Calculated properties

At the DFT (PBEsol) level, Ga$_3$InSe$_3$S (space group P3m1, No. 156) (under biaxial strain of -1% in the (0001) plane) shows a harmonic average of the effective mass of holes over crystal directions of 0.245 m0.
According to DFT (PBE), TiSiO$_4$ (space group F$\bar{4}$3m, No. 216) (remark: doubtful) has a harmonic average of the effective mass of holes over crystal directions of 1.657 m0.
At the DFT (PBEsol) level, Ga$_2$CdS$_4$ (space group Fd$\bar{3}$m, No. 227) (in the CdIn$_2$S$_4$ lattice) shows a harmonic average of the effective mass of holes over crystal directions of 0.775 m0. In experiments on unstrained Ga2CdS4 (I-4), the hole mass is 0.59 m_e (single crystal, 10 K, analysis of measured exciton spectra).
According to revTPSS, a sheet of Ge2SSe has a harmonic average of the effective mass of holes over crystal directions of 0.323 m0.